DFT results

When Fe4Ni2Pt [I4/mmm, No. 139] is calculated with r²SCAN, the volume is 12 Å³/atom. We ran r2SCAN+rVV10 on BiP2O6F [P21/m] and found that its volume is 14 Å³/atom. When FeB3O6 [P6_3/mmc, No. 194] is calculated with r2SCAN+U, the largest atomic moment is 4.07 μB, the magnetisation is 0.00 T and the lead of parallel spins over the best other order is -9 meV per magnetic atom. When In2TeSe [Cm, No. 8] is calculated with r2SCAN+rVV10, the density is 5.54 g/cm³, the energy above competing phases is 10 meV/atom and the cohesive energy is 3.16 eV/atom. When Fe2Al2Si3 [P4_2, No. 77] is calculated with r²SCAN, the calculated band gap is 0.0 eV. When YSc2Ge [P2_1/m, No. 11] is calculated with r²SCAN, the density is 4.39 g/cm³, the energy above competing phases is 34 meV/atom, the cohesive energy is 4.62 eV/atom and the states at Fermi level is 0.65 per eV per atom. When MnCu [P4/mmm, No. 123] is calculated with r²SCAN, the shear modulus is 65 GPa and the Young's modulus is 164 GPa. We ran r²SCAN on WCu [Pbcm, No. 57] and found that its density is 14.80 g/cm³, its energy above competing phases is 69 meV/atom, its cohesive energy is 5.86 eV/atom and its states at Fermi level is 0.35 per eV per atom. When SiO2 [P2, No. 3] is calculated with r2SCAN+rVV10, the formation energy is -3.0 eV/atom. As measured, SiO2 (phase not stated) has a formation enthalpy of -217.7 kcal/mol (298 K, crystalline). We ran r²SCAN on FeAl2Ge [P4_2/mnm, No. 136] and found that its formation energy is -0.1 eV/atom. When V6InSb [Pm-3, No. 200] is calculated with r²SCAN, the largest atomic moment is 1.50 μB, the magnetisation is 0.00 T, the size of the spin polarisation at Fermi level is 0.00 % and the lead of parallel spins over the best other order is -49 meV per magnetic atom. We ran r²SCAN on Zn3Mo2O9 [P2_1/m, No. 11] and found that its bulk modulus is 51 GPa. When HfTi2Mn2H2 [I4/mmm, No. 139] (double counting: fixed, bands: r2scan, kelvin: 600) is calculated with r2SCAN+DMFT at 600 K with a fixed double counting, paramagnetic, the paramagnet's gap by DMFT is 0.0 eV, the mass enhancement by DMFT is 1.38, the electronic heat capacity coefficient γ by DMFT, per formula unit is 16.4 mJ/(mol K²), the paramagnet's largest lasting local moment along one axis by DMFT is 0.47 μB and the largest instantaneous local moment along one axis by DMFT is 1.88 μB. We ran r2SCAN+rVV10 on Ga2TeSe2 [I4_1md, No. 109] and found that its volume is 28 Å³/atom. In the lab, it shows a volume of 28.26 Å³/atom (diffraction). We ran r2SCAN+U, by a search for non-collinear orders on NaFe3Pt2O9 [R-3c] and found that its net moment with spins free to turn is 0.00 μB per formula unit. When a (210)-oriented surface of Y8CoRhPd6Sb8 [F-43m, No. 216] is calculated with r2SCAN+rVV10, the surface energy is 1.4 J/m2. When monoclinic NaNiO2 is calculated with r²SCAN, the bulk modulus is 131 GPa. As measured, NaNiO2 (C2/m) has a bulk modulus of 119.6 GPa (monoclinic Jahn-Teller distorted layered, 290 K, high-pressure neutron powder diffraction). We ran derived from diffusion Monte Carlo on cohesion (with LDA's fixed nodes) and from the RPA on formation and cohesion (on r2SCAN's orbitals) on Mg3B6C8 [C2/c, No. 15] and found that its shortfall of the RPA's cohesive energy is 0.38 eV per atom. When Fe9Si [I4_1/a, No. 88] is calculated with r²SCAN, the bulk modulus is 180 GPa. When AgTiO2 [Pmn2_1, No. 31] is calculated with r2SCAN+U, the formation energy is -2.4 eV/atom. When Ti2TcO6 [P-42_1m, No. 113] is calculated with r2SCAN+U (remark: not an altermagnet, but too close in energy to one to be ranked), the spin polarisation of a current along its best direction is 0.00 %, the largest altermagnetic splitting is 0.00 eV and the mean altermagnetic splitting is 0.000 eV. We ran r²SCAN on MnGeO4 [I41md] and found that its shear modulus is 140 GPa and its Young's modulus is 355 GPa. We ran r²SCAN on LaCo4Ge6 [I-42m, No. 121] and found that its bulk modulus is 137 GPa. We ran r²SCAN on HfTa2W4 [P1] and found that its formation energy is -0.1 eV/atom.